First-principles data

| crystal | symmetry | case | theory | remark | result | observed |
|---|---|---|---|---|---|---|
| Cu2In2Te3S | C2 | - | DFT (r2SCAN) | - | calculated band gap 0.41 eV | - |
| GaAl3P3As | Pm | - | DFT (PBEsol) | - | mean atomic volume 21.0 Å3/atom | - |
| oxammite (C₂H₁₀N₂O₅) | - | - | RS-DDH | - | calculated Eg (direct) 7.526 eV | - |
| lead(II) metasilicate (PbSiO₃) | Pm3̄m | - | DFT (PBEsol) | - | electron effective mass 0.30 m₀ | - |
| YSi₃ | I4/mmm | - | DFT (PBEsol) | - | density of states N(E) averaged over approximately EF ± 0.4 eV 0.374 states/eV per atom; Voigt–Reuss–Hill shear modulus 56.38 GPa; polycrystalline Young's modulus (Hill) 141.9 GPa; c11 164.1 GPa; c12 61.13 GPa; c13 62.61 GPa | - |
| Mn₃Si₄ | I4/mmm | spin polarization neglected | WC | doubtful: it includes the strain energy of another functional's geometry | energy relative to the FM-initialized state 0.24 meV per Mn atom | - |
| xenon (Xe) | Im3̄m | at 1 GPa | rVV10 | - | calculated Eg (direct) 5.818 eV | Xe (Fm-3m) at ambient pressure: band gap 9.28 eV (experimental value quoted from Haensel et al.) |
| GaAl5As6 | Pmm2 | -1.2% biaxial strain in the (001) plane | DFT (PBEsol) | - | static dielectric constant κ 12.1 | - |